At the DFT-PBEsol level, Sn3Si4 in Cm shows a density of states within about 0.4 eV of the Fermi energy of 0.181 states/eV per atom.

According to WC, Zr2AlN in P63/mmc has a density of states within about 0.4 eV of the Fermi energy of 0.381 states/eV per atom.

According to DFT-PBE, a W(Ti) center in δ-titanium nitride (on 1 of 16 sublattice sites) has a density of states within about 0.4 eV of the Fermi energy of 0.422 states/eV per atom.

According to DFT (r2SCAN), Fe2Ni in Immm has a density of states within about 0.4 eV of the Fermi energy of 0.655 states/eV per atom, a spin polarization P close to the Fermi level of -56.92 % and a maximum local spin moment of 2.854 μB.

At the DFT (LDA) level, a Va(Zr)⁰ center (next to 2 C and 4 N) in monoclinic Zr₄CN₃ in C2/m (32-atom supercell) shows a density of states within about 0.4 eV of the Fermi energy of 0.274 states/eV per atom.

According to rev-vdW-DF2, Pt substituting for Cu in CuAl2 in I4/mmm (1 in 9) has a density of states within about 0.4 eV of the Fermi energy of 0.339 states/eV per atom.

According to PBE+D3, B2 MgAu has a density of states within about 0.4 eV of the Fermi energy of 0.280 states/eV per atom.

At the BLYP level, a Biᵢ⁰ center in cubic Sr₄Bi₃ in I4̄3d (28-atom supercell) shows a density of states within about 0.4 eV of the Fermi energy of 0.334 states/eV per atom.

Experiment gives RuAl (Pm-3m) a shear modulus of 106 GPa (polycrystal, experimental column of Table 8) and a Young's modulus of 267 GPa. According to DFT (r2SCAN), B2 RuAl in Pm-3m has a density of states within about 0.4 eV of the Fermi energy of 0.719 states/eV per atom, a GH of 117.2 GPa, an E_Hill of 298.9 GPa, a C11 of 346.8 GPa, a C12 of 158.7 GPa and a C44 of 135.8 GPa.

At the DFT-PBEsol level, S substituting for O (site 1 of 3) in BaAl5O9 in P63/mmc (1 in 18) (remark: doubtful) shows a density of states within about 0.4 eV of the Fermi energy of 0.356 states/eV per atom.

At the DFT-PBE level, tetragonal TiRuNiAl in P4mm shows a density of states within about 0.4 eV of the Fermi energy of 0.461 states/eV per atom.

According to DFT-PBEsol, Mn2Co21B6 in Fm-3m has a density of states within about 0.4 eV of the Fermi energy of 1.138 states/eV per atom, a spin polarization P close to the Fermi level of -31.22 % and a maximum local spin moment of 2.447 μB.